## ordered Sn0.5Si0.5C [P63mc, hexagonal], P3m1 ordering, 50% unlike pairs
r²SCAN+rVV10 results
remark: doubtful: it includes the strain energy of another functional's geometry
relative energy vs. the P3m1 ordering with 25% heteroatomic pairs: -12.04 meV/atom

## Ge2SSe [Pmn21], -1.5% uniaxial strain along [100], other dimensions held
HSE06@PBE results
calculated energy gap: 1.12 eV
observed: unstrained Ge2SSe (alloy, Pnma): band gap 1.38 eV (polarised absorption and photoreflectance)